[r²SCAN+D3(BJ)] TaMo₃S₈ (#44), under biaxial strain of +1.5% in the (010) plane: volume = 18.7 Å³/atom
[DFT (PBEsol)] CoNi₇Ge₄Si₄ (#6): volume = 12.4 Å³/atom
[SevenNet-0 (machine-learned potential)] Fe (I4/mmm) (remark: doubtful): volume = 10.7 Å³/atom; vs lab value: Fe (Im-3m): volume 11.64 Å³/atom (10 K, diffraction)
[DFT (PBEsol)] GeHf₃O₈ (#47): theoretical band gap = 1.60 eV
[DFT (r2SCAN)] W₃ReSe₈ (#187), at a pressure of 6 GPa: theoretical band gap = 0.00 eV
[DFT (PBEsol)] EuSn₃ (#123): volume = 25.6 Å³/atom
[DFT (PBEsol)] LiGa₃ (#221): volume = 16.2 Å³/atom
[B3LYP] Sc2Ge2Te5 (P-3m1): theoretical smallest direct gap = 1.560 eV
[rigid-ion Morse (force field)] SnSi3O8 (Imm2): highest zone-centre vibration of the computed cell = 1040 cm⁻¹, energy relative to the Cmmm order = 6.145 meV/atom
[PET-OMAD-S (machine-learned potential)] cubic V₃Si, fixed V₃Ge cell: lowest optical phonon at the zone centre (negative if imaginary) = 176.6 cm⁻¹
[DFT (r2SCAN)] Y₂GeSiO₇ (#8): theoretical smallest direct gap = 4.967 eV
[DFT (PBEsol)] ScIn3O6 (R-3): mean electron mass = 0.23 m_e
[DFT (PBE)] Mg2Sn2As3 (R3m): density of states within about 0.2 eV of the Fermi level = 0.315 states/eV per atom
[DFT (PBE)] NbTa (#65): volume = 18.2 Å³/atom
[DFT (LDA)] CeZn₅ (#191), under biaxial strain of +2.4% in the (11-20) plane: theoretical band gap = 0.00 eV
[MACE-MPA-0 (machine-learned potential)] B₃AlP₄ (#115): energy of formation = -0.30 eV/atom
[SevenNet-0 (machine-learned potential)] PdFe (#187): bulk modulus = 125 GPa
[DFT (PBE)] simple cubic Si, at a pressure of 10 GPa: elastic constant C44 = 4.56 GPa
[HSE06@PBE] WO₃ (#113): theoretical band gap = 2.79 eV; vs lab value: WO3 (P21/c): band gap 2.6 eV (bulk)
[MACE-MPA-0 (machine-learned potential)] K₅Sr₂Sb₃ (#139): elastic constant C44 = 9.58 GPa, Poisson's ratio (Hill average) = 0.252, longitudinal speed of sound in a polycrystal = 3.144 km/s, transverse speed of sound in a polycrystal = 1.811 km/s, elastic Debye temperature = 172.4 K
[DFT (r2SCAN)] MgZnO₂ (#12): density = 5.314 g/cm³, mean distance to the nearest neighbour = 2.107 Å, lattice constant a = 5.196 Å, lattice constant b = 3.002 Å, lattice constant c = 5.174 Å, β of the conventional cell = 109.6 °
[DFT (PBEsol)] PbGe₃O₈ (#71): volume = 10.6 Å³/atom
[PBE+D3(BJ)] In₂PAs (#115): energy relative to the P3m1 structure = -2.40 meV/atom
[DFT (LDA)] GaTe, sheet, +2.4% biaxial strain in its plane: electron affinity = 4.07 eV